Computed values

Crystal  Symmetry  System  Method  Remark  Result  expt.
B1 AlN  -  [110] axis strained uniaxially by -1%  HSE06  -  density 4.186 g/cm³; mean distance to the nearest neighbour 2.004 Å; shortest distance from N to its first shell of neighbours 2.004 Å; longest distance from N to its first shell of neighbours 2.024 Å; mean transverse strain 0.157 %  unstrained AlN (P63mc): density = 3.24 g/cm³
AuAg3S2  R32, no. 155  -  SG4  -  electron effective mass 0.41 m_e  -
beta-Ti  -  -  LAK  -  density of states within about 0.2 eV of the Fermi level 2.216 states/eV per atom; mean Fermi velocity 2.959 10⁵ m/s  -
SnZnRb2Te4  I-42m, no. 121  [001] axis strained uniaxially by -1.5%  GLLB-SC  -  electron effective mass 0.35 m_e  -
Fe2Ir5Si  Pbam  -  PBEsol  not the ground state  bulk modulus 256 GPa  -
Ag6CaSb2  P4/mmm, no. 123  -  HSEsol+SOC  -  density of states within about 0.2 eV of the Fermi level 0.287 states/eV per atom  -
Mo2WSe2Te4  P-6m2, no. 187  -  r2SCAN+rVV10  -  lattice constant a 3.456 Å; lattice constant c 21.54 Å; density 7.781 g/cm³; mean distance to the nearest neighbour 2.661 Å  -
NiVAs  Pnma, no. 62  [100] axis strained uniaxially by +2%  r²SCAN  -  calculated band gap 0.00 eV  -
TiCdO3  Pnma, no. 62  [001] axis strained uniaxially by +1.6%  HSE06  -  onset of strong absorption (10 per μm) 4.006 eV; reflectance at 589 nm 17.61 %; refractive index at 589 nm 2.446; extinction coefficient at 589 nm 0.000; refractive index at 193 nm 1.841; extinction coefficient at 193 nm 1.122  -
PtCaGe2  R-3m, no. 166  -  MACE-MPA-0 (machine-learned potential)  -  elastic constant C44 29.02 GPa; Poisson's ratio (Hill average) 0.366; longitudinal speed of sound in a polycrystal 3.428 km/s; transverse speed of sound in a polycrystal 1.574 km/s; elastic Debye temperature 192.9 K  -
KB3S5  P1  -  r2SCAN-L  -  electron effective mass 1.20 m_e  -
Sn4Fe  P4/mcc, no. 124  -  r²SCAN  doubtful  calculated band gap 0.00 eV  -
orthorhombic TiNiSi  Pnma  -2% uniaxial strain along [100]  r²SCAN  -  lattice constant a 6.009 Å; lattice constant b 3.670 Å; lattice constant c 6.992 Å; density 5.800 g/cm³; mean distance to the nearest neighbour 2.385 Å; shortest distance from Si to its first shell of neighbours 2.297 Å  TiNiSi (Pnma): a = 6.139 Å (powder, Guinier X-ray diffraction, on the paper's own axes)
TiMo4Al  C2/m  +1.5% uniaxial strain along [001]  r²SCAN  -  longest distance from Mo to its first shell of neighbours 3.252 Å; mean transverse strain -0.433 %  -
CsCl-type PdMn  -  +2.4% isotropic strain within the (001) plane  WC  not the ground state  volume 14.7 Å³/atom  unstrained PdMn (Pm-3m): volume = 15.63 Å³/atom (diffraction)
ordered Ti2Mo0.5W0.5Ni  P4/mmm, no. 123  -  OFR2  -  formation energy -0.24 eV/atom  -
Al4InN2P3  R3m, no. 160  -  HSE06  -  lattice constant a 3.643 Å; lattice constant c 44.84 Å; density 3.322 g/cm³; mean distance to the nearest neighbour 2.107 Å; shortest distance from P to its first shell of neighbours 2.292 Å; longest distance from P to its first shell of neighbours 2.531 Å  -
rhombohedral Al4C3  R-3m  +3.38% shear strain between [0001] and [11-20]  PBEsol  -  hole mass (harmonic mean over directions) 0.715 m_e; energy relative to the unstrained cell 4.305 meV/atom; shear stress 3.551 GPa  -
Sc2CoO  R-3m, no. 166  [0001] axis strained uniaxially by -3%  HSE06  -  density of states within about 0.2 eV of the Fermi level 0.443 states/eV per atom; mean Fermi velocity 4.670 10⁵ m/s; energy relative to the unstrained cell 8.389 meV/atom; uniaxial stress, positive in tension -6.287 GPa  -
IrTa  Pm-3m, no. 221  -  PBEsol  doubtful: the cell is unstable against strain in DFT  elastic constant C11 128.8 GPa; elastic constant C12 361.3 GPa; elastic constant C44 73.40 GPa  -
PbHg4S2Se3  Imm2  -  PET-MAD-S 1.6 (machine-learned potential)  -  volume 30.0 Å³/atom  -
RuSrBa2O6  Fm-3m, no. 225  -  MS-PBEl  -  density of states within about 0.2 eV of the Fermi level 0.515 states/eV per atom; spin polarisation near the Fermi level 99.98 %; largest spin moment on one atom 1.368 μB  -
PtTaS4  P2/m, no. 10  -  rev-vdW-DF2  -  formation energy -0.70 eV/atom  -
Sn2FeTi5O  Cm, no. 8  -  r²SCAN  -  formation energy -0.83 eV/atom  -